Simulation summary

1. MnSe2O5 (space group C2/c), (001) facet, thickness t = 7.6 Å: r2SCAN+rVV10 largest local spin magnetic moment μ_spin 4.396 μB
2. Li2US3 (space group C2/m): mBEEF largest local spin magnetic moment μ_spin 2.070 μB
3. CuZnP2O7 (space group C2): DFT-LDA (remark: doubtful) largest local spin magnetic moment μ_spin 0.000 μB
4. kusachiite (Bi2CuO4): r2SCAN meta-GGA (remark: not the ground state) largest local spin magnetic moment μ_spin 0.632 μB [measured: ordered moment 0.63 μB (for Cu, very low temperature)]
5. MgScCrS4 (space group Imma): DFT (PBEsol) largest local spin magnetic moment μ_spin 2.757 μB
6. CsK2ScP2O8 (space group P-3m1), neutral hydrogen interstitial defect (H_i), calculated in a cell of 28 atoms: r2SCAN+rVV10 largest local spin magnetic moment μ_spin 0.384 μB
7. KMnCl3 (space group P2_1/m): DFT-LDA (remark: not the ground state) largest local spin magnetic moment μ_spin 4.768 μB [measured: KMnCl3 (α, Pnma): ordered moment 4.6 μB (for Mn)]
8. Gd2Si2O7 (space group C2/m): r2SCAN meta-GGA largest local spin magnetic moment μ_spin 6.921 μB
9. SrMn2F6 (space group P-31m), (10-11) facet, thickness t = 3.5 Å: r2SCAN meta-GGA (remark: doubtful: the result may have an error that comes from the set-up or the analysis) largest local spin magnetic moment μ_spin 4.304 μB
10. RbNaCuP (space group P21/m), neutral P vacancy, 32-atom cell: HSE06 hybrid DFT (remark: doubtful: the result may have an error that comes from the set-up or the analysis) largest local spin magnetic moment μ_spin 0.033 μB
11. CaMnFeSi2 (space group I-4m2), (100) facet, thickness t = 3.8 Å: HISS largest local spin magnetic moment μ_spin 4.154 μB
12. NaBa2Ni3O6 (space group Fmmm): PBEsol+SOC largest local spin magnetic moment μ_spin 0.337 μB, maximum absolute site-resolved orbital moment m_orb 0.042 μB
13. CsRbPuO2Br4 (space group Cm): HSE06 hybrid DFT largest local spin magnetic moment μ_spin 2.327 μB
14. Bi4V2O11 (space group P-1), Mo substituting for V, 1 in 4: DFT (PBEsol) (remark: doubtful: differences from other cells or methods may come from unequal k-meshes, smearings or other settings) largest local spin magnetic moment μ_spin 0.286 μB
15. CuB2C8N8 (space group C2/m), atomically thin sheet, 1 ML: r2SCAN+D3(BJ)-ATM largest local spin magnetic moment μ_spin 0.754 μB
16. Sc2V3O8 (space group C2/m), (100) facet, thickness t = 5.0 Å: r2SCAN+rVV10 largest local spin magnetic moment μ_spin 1.354 μB
17. HfMnO4 (space group P2/c), (010) facet, thickness t = 5.1 Å: HSE06 hybrid DFT (remark: not the ground state) largest local spin magnetic moment μ_spin 2.590 μB
18. KNiAu3C6N6 (space group P312): vdW-DF2 largest local spin magnetic moment μ_spin 1.590 μB
19. MnWN2 (space group P63/mmc): HSEsol largest local spin magnetic moment μ_spin 4.062 μB
20. NiTaO4 (space group I4_1md), (110) facet, thickness t = 11.6 Å: LDA+U largest local spin magnetic moment μ_spin 1.051 μB
21. γ-MnO2 (space group C2/m), (001) facet, thickness t = 19.6 Å: HSE06 hybrid DFT (remark: not the ground state) largest local spin magnetic moment μ_spin 2.769 μB
22. NiWO4 (space group P2/c): PBEsol+U (remark: not the ground state) largest local spin magnetic moment μ_spin 1.764 μB [measured: ordered moment 2.25 μB (single crystal, for Ni, single-crystal neutron diffraction)]
23. ZrVS4 (space group Pc), (010) facet, thickness t = 6.0 Å: HSE06 hybrid DFT largest local spin magnetic moment μ_spin 1.163 μB
24. Li2MnTeO6 (space group R3), phosphorus incorporated on the oxygen sublattice (P_O) (site 2 of 2), 8.33% P-doped: r2SCAN meta-GGA largest local spin magnetic moment μ_spin 2.897 μB
25. HfWO5 (space group Pm), neutral vacancy on the tungsten sublattice (V_W) (site 2 of 2), calculated in a cell of 28 atoms: r2SCAN meta-GGA (remark: doubtful) largest local spin magnetic moment μ_spin 0.804 μB
26. FeN4 (space group P-1), (110) facet, thickness t = 5.3 Å: HSEsol largest local spin magnetic moment μ_spin 3.126 μB
27. VS2 (space group Cmce), atomically thin sheet, 4L: mBEEF largest local spin magnetic moment μ_spin 1.124 μB
28. TiVCoAl (space group F-43m): PBEsol+SOC largest local spin magnetic moment μ_spin 2.104 μB, maximum absolute site-resolved orbital moment m_orb 0.008 μB
29. Sc3RuCo2Sn3 (space group P-62m): vdW-DF2 (remark: doubtful) largest local spin magnetic moment μ_spin 0.322 μB
30. Mg2IrInO6 (space group R3): TASK (remark: not the ground state) largest local spin magnetic moment μ_spin 1.226 μB
31. Mg2MnCoNi4N2 (space group I4/mmm): DFT-LDA (remark: not the ground state; doubtful: differences from other cells or methods may come from unequal k-meshes, smearings or other settings) largest local spin magnetic moment μ_spin 2.093 μB
32. NbMoHf2O8 (space group C222): LAK largest local spin magnetic moment μ_spin 2.450 μB